First-principles data

WNb7 in I4/mmm by PET-OMat-S (machine-learned potential) -> volume 18.0 Å^3/atom
InAuMg2S4 in I-42m, +1% biaxial strain in the (001) plane by DFT (r2SCAN) -> volume 23.4 Å^3/atom
Al5InAs3P3 in P3m1, at 6 GPa by PBEsol+D3(BJ) -> volume 20.5 Å^3/atom
InNi4U in F-43m, +0.5% uniaxial strain along [110] by DFT (PBEsol) -> volume 13.8 Å^3/atom
C6N12O16 in P21/c, at 3 GPa by r2SCAN+D3(BJ)-ATM -> volume 10.3 Å^3/atom [expt.: C6N12O16 (P21/c) at ambient pressure: volume 12.14 Å³/atom (298 K, diffraction)]
Mg2Cd2ZnSe5 in Imm2 by PET-MAD-S 1.6 (machine-learned potential) -> volume 26.5 Å^3/atom
PbCaLi2Cl6 in R3, +1.5% uniaxial strain along [0001] by DFT (PBEsol) -> volume 23.5 Å^3/atom
Ce2AsCl2I in P4mm, +3% uniaxial strain along [001] by PET-OMat-S (machine-learned potential) -> volume 27.2 Å^3/atom
Sc2GeSe in Pmmn by DFT (r2SCAN) -> volume 20.9 Å^3/atom
CClN in Pmmn, at 3 GPa by HSE06+D3 -> volume 17.0 Å^3/atom [expt.: CClN (Pmmn) at ambient pressure: volume 21.63 Å³/atom (diffraction)]
AlZr4SiC2 in P-6m2 by DFT (r2SCAN) -> volume 16.8 Å^3/atom
Al3Fe4 in I4/mmm by PET-OMat-S (machine-learned potential) -> volume 12.5 Å^3/atom
HfGeW2Si2 in Amm2 by MACE-MPA-0 (machine-learned potential) -> volume 15.5 Å^3/atom
MnCr2TiO8 in Cm by SevenNet-l3i5 (machine-learned potential) -> volume 11.8 Å^3/atom
AlZnCoBa in R3m by DFT (r2SCAN) -> volume 22.8 Å^3/atom
CdNa2SiSe4 in I-42m by PET-MAD-S 1.6 (machine-learned potential) -> volume 28.0 Å^3/atom